Computed values

Compound & Symmetry & Method & Remark & ΔE_f [eV per atom] & measured \\
\hline
Mg2Cd2Zn3S7 & Cm & MS1 & doubtful: it includes the strain energy of another functional's geometry & -1.0 & - \\
AgGaSe2 (silver gallium selenide) & Ama2 & MS1 & doubtful: it includes the strain energy of another functional's geometry & -0.4 & AgGaSe2 (I-42d): formation enthalpy = -239.4 kJ/mol (298 K, EMF) \\
cubic BaTiO3 & - & SevenNet-l3i5 (machine-learned potential) & - & -3.1 & BaTiO3 (P4mm): formation enthalpy = -394.8 kcal/mol \\
UPd2Al3 & P6/mmm & DFT-r2SCAN & not the ground state & -0.7 & - \\
C6H12N4O8Sn & P-1 & rVV10 & - & -0.3 & - \\
intermetallic TaW2 & Fd-3m & DFT-HSE06 & - & 0.1 & - \\
AcInOS2 & P4/nmm & DFT-HSE06 & - & -2.0 & - \\
Ge2H2Cl4 & P21/c & DFT (LDA) & - & -0.8 & - \\
In2Al3P3S3 & Pmm2 & N12 & - & -0.5 & - \\
Tm2PdPtAs2 & P-4m2 & DFT-r2SCAN & - & -1.1 & - \\
ZrV3Co4Ge4 (zirconium vanadium cobalt germanide) & Pm & DFT (LDA) & doubtful: it includes the strain energy of another functional's geometry & -0.4 & - \\
intermetallic InTaNi2 & P4/mmm & AM05 & - & -0.2 & - \\
K2CdCl4 & C2/m & DFT-r2SCAN & - & -1.9 & - \\
Sc4Ru3Pd & I41/amd & GAM & - & -0.5 & - \\
NbVTi4Si2C8 & Pm & DFT-PBEsol & - & 0.0 & - \\
Pb2Cd4SSe5 & P3m1 & DFT (LDA) & doubtful: it includes the strain energy of another functional's geometry & -0.4 & - \\
SrMg2As2O8 & P-3 & MACE-MPA-0 (machine-learned potential) & - & -2.3 & - \\
Li2NbVTe4 & P-6m2 & PET-OMat-S (machine-learned potential) & - & -0.6 & - \\
intermetallic Zr2MoAu & P4/mmm & AM05 & doubtful: it includes the strain energy of another functional's geometry & -0.3 & - \\
MgHfNbC (magnesium hafnium niobium carbide) & P2/m & DFT-PBEsol & - & -0.4 & - \\
ordered In0.5Ga0.5Bi & P3m1 & DFT-r2SCAN & - & 0.0 & - \\
Cu2ZnSnS4 & Ama2 & DFT-PBEsol & - & -0.4 & Cu2ZnSnS4 (I-4): formation enthalpy = -468 kJ/mol (at 298 K, by reaction calorimetry from simple sulphides) \\
Sn8Bi2AsP3 & Pm & DFT (LDA) & - & 0.0 & - \\
intermetallic FeCoPt4Ni4 & P4mm & r2SCAN+rVV10 & doubtful: it includes the strain energy of another functional's geometry & -0.1 & - \\
intermetallic TiPt3Li2 & Cmmm & PET-OMAD-S (machine-learned potential) & - & -0.8 & - \\
Ba2Y2Sn2O & I4/mmm & DFT-HSE06 & doubtful: it includes the strain energy of another functional's geometry & -1.5 & - \\
Ge2ZnO2Cl2 & C2/m & r2SCAN+rVV10 & - & -1.3 & - \\
Ni3S4 (nickel sulfide) & R-3m & r2SCAN+rVV10 & - & -0.4 & Ni3S4 (Fd-3m): formation enthalpy = -301.2 kJ/mol (298 K) \\
Nb5Se2 & I4/mmm & rev-vdW-DF2 & - & -0.4 & - \\
MgHgPt3Si & R3m & DFT-PBEsol & - & -0.6 & - \\
Sr2PdAg & P4/mmm & vdW-DF2 & - & -0.7 & - \\
Ba2Au3P3 (barium gold phosphide) & Immm & DFT-r2SCAN & - & -0.7 & - \\